{"formula": "Cr2P4O13 (chromium(III) tetraphosphate)", "sg": "#14", "xc": "r2SCAN+U", "remark": "the magnetic order is undecided", "net spin moment [μB/atom]": 0.3}
{"formula": "Mo9NiSi6 (molybdenum nickel silicide)", "sg": "#8", "xc": "r2SCAN+rVV10", "width of the photon-energy interval showing hyperbolic behaviour [eV]": 0.00, "chroma C*": 3, "lightness in CIE L*a*b* colour space": 79, "redness (a*)": 2, "CIE 1976 colour parameter b*": 2, "lowest plasma energy E_p over electric-field directions [eV]": 1.88}
{"formula": "GaSb (gallium(III) antimonide)", "xc": "r2SCAN+rVV10", "r2SCAN Boltzmann-transport lattice thermal conductivity κ_l along the best-conducting direction at 300 K [W/mK]": 37.86}
{"formula": "(100) intermetallic MoZn3 surface", "sg": "#221", "xc": "DFT (r2SCAN)", "work function φ [eV]": 4.5}
{"formula": "(331) intermetallic PdAu7 surface", "sg": "#225", "xc": "DFT (r2SCAN)", "surface energy γ [J/m2]": 1.1}
{"formula": "Ba3GaN3 (barium gallium nitride)", "sg": "#176", "xc": "hybrid DFT (HSE06)", "calculated minimum direct energy gap [eV]": 1.28, "calculated fundamental gap including spin–orbit effects [eV]": 1.17}
{"formula": "GaInAg2Te2Se2", "sg": "#5", "case": "wavelength: 450, thickness: 2000, diameter: 20, bias: 3, gap: HSE06, bands: semilocal", "xc": "a photodiode's simulation (drift-diffusion, with HSE06's gap and AMSET on r2SCAN's bands)", "PD bandwidth [GHz]": 22.03, "QE at 450 nm [%]": 100, "bandwidth-efficiency product [GHz]": 22.03, "saturation photocurrent density [A/cm²]": 1183.7}
{"formula": "BaCu2SnSe4", "sg": "Ama2", "xc": "an optimally tuned hybrid with spin-orbit coupling", "calculated energy gap [eV]": 1.8, "experiment": "band gap 1.72 eV (powder)"}
{"formula": "(100) intermetallic VIrBe4 surface", "sg": "#216", "xc": "DFT (r2SCAN)", "surface energy γ [J/m2]": 2.9}
{"formula": "Mg2VO3", "sg": "C2/m", "case": "temperature: 300", "xc": "r2SCAN+U", "4-phonon to total scattering rate ratio τ_4ph⁻¹/τ_tot⁻¹ for heat-carrying modes (phonon BTE, r2SCAN+U, 300 K) [%]": 5.2, "thermal-conductivity-weighted median phonon mean free path Λ_50 at 300 K (Boltzmann transport, r2SCAN with Hubbard U) [nm]": 51.1}
{"formula": "MnGe2 (manganese germanide)", "sg": "#140", "xc": "DFT (r2SCAN)", "calculated density [g/cm3]": 7.29, "signed distance to the hull of all other phases (positive above) [meV atom⁻¹]": 172, "cohesive energy per atom [eV atom⁻¹]": 3.59, "electronic density of states at the Fermi level N(E_F) [per eV per atom]": 0.46}
{"formula": "CaAg3Ga2", "sg": "P6/mmm", "case": "(21-31) surface", "xc": "DFT (r2SCAN)", "surface energy γ [J/m2]": 0.9}